Computed values

formula & symmetry & case & theory & remark & result & observed \\
\hline
NbNiCo2 & P4/mmm & - & DFT-PBEsol & - & mean atomic volume 11.6 Å³ per atom & - \\
InGaAl2O6 & Cm & -1% biaxial strain in the (001) plane & HSE06@PBE & - & computed VBM–CBM gap 4.56 eV & - \\
In3AlP4 & Pm & on the lattice of In3AlAs4 & LAK & - & computed direct band gap 1.111 eV & In3AlP4 (alloy, P63mc): band gap = 2.05 eV (nanostructure, 300 K, cathodoluminescence) \\
MoWN$_2$ & P$\bar{3}$m1, #164 & +2.4% isotropic strain within the (10$\bar{1}$0) plane & LAK & - & electronic density of states near the Fermi level (within about 0.2 eV) 0.473 states/eV per atom; Fermi velocity averaged over the Fermi surface 6.984 10⁵ m/s & - \\
beta-silicon nitride & - & ε$_{biax}$ = +2% in the (10$\bar{1}$0) plane, all other strains zero & PW91 & - & directional harmonic mean hole mass ⟨1/m$_h$*⟩⁻¹ 0.999 m₀ & - \\
Al5GaN6 & P4/mmm & - & PET-OMAD-S (machine-learned potential) & without LO-TO splitting & highest-frequency Γ mode without LO–TO splitting 815 cm^-1 & - \\
L1₀-ordered AgAu & - & +0.5% isotropic strain within the (100) plane & DFT-PBEsol & - & electronic density of states near the Fermi level (within about 0.2 eV) 0.238 states/eV per atom; Fermi velocity averaged over the Fermi surface 11.69 10⁵ m/s; energy difference ΔE with respect to the unstrained lattice 0.576 meV/atom; half-trace of the in-plane stress tensor (compression negative) 1.131 GPa & - \\
Fe$_4$NbY & F$\bar{4}$3m, #216 & - & DFT (LDA) & - & electronic density of states near the Fermi level (within about 0.2 eV) 1.200 states/eV per atom; spin polarization around the Fermi energy -19.52 %; maximum site-projected spin moment 1.546 μ_B & - \\